According to r²SCAN, a (100) film of intermetallic RhCo (about 8 Å thick ({0001} on the underlying hexagonal axes)) has a workfunction of 5.04 eV.

According to r²SCAN, the intermetallic RhCo$_{2}$ (10$\bar{1}$0) surface (P$\bar{3}$m1) (8.9 Å film) has a workfunction of 4.78 eV.

According to PBE, the rock salt TiC (001) surface (10.7 Å film) has a workfunction of 4.60 eV. Experiment gives it a work function of 3.8 eV ((001) face, experiment quoted from Oshima et al.).

According to PBEsol, the (11-20) surface of PtSeTe (P3m1) (7.8 Å film) has a workfunction of 5.06 eV.

At the r2SCAN+rVV10 level, the intermetallic MoIr (10$\bar{1}$0) surface (R$\bar{3}$m) (4.7 Å film) shows a workfunction of 4.90 eV.

According to PBE, the fluorite-type CoSi$_{2}$ (110) surface (3.8 Å film) has a workfunction of 4.77 eV. In experiments on CoSi2 (Fm-3m), the work function is 4.4 eV (approximate mid-value of reported values).

At the r²SCAN level, the intermetallic Fe$_{2}$Ni$_{3}$ (100) surface (C2/m) (7.1 Å film) shows a workfunction of 4.34 eV.

According to PBEsol, a (110) film of Ca (about 14 Å thick, with Ba for the outermost Ca) has a workfunction of 2.38 eV.